Benchmark for ThZn4 (I4/mmm)

Volume. Calculations give 18.24 Å³/atom with r2SCAN+rVV10, 18.45 Å³/atom with r2SCAN+SOC, 18.96 Å³/atom with PET-OMat-S (machine-learned potential), 18.02 Å³/atom with DFT (PBEsol), 18.48 Å³/atom with r2SCAN meta-GGA and 18.92 Å³/atom with DFT (PBE). Measurements give 18.87 Å³/atom (diffraction) and 18.91 Å³/atom (diffraction).

Lattice constant a. Calculations give 4.254 Å with r2SCAN meta-GGA. Measurements give 4.273 Å (D13) and 4.26 Å (BaAl4 type).

Lattice constant c. Calculations give 10.16 Å with r2SCAN meta-GGA. Measurements give 10.395 Å (body-centred tetragonal), 10.309 Å (body-centred tetragonal) and 10.359 Å (D13).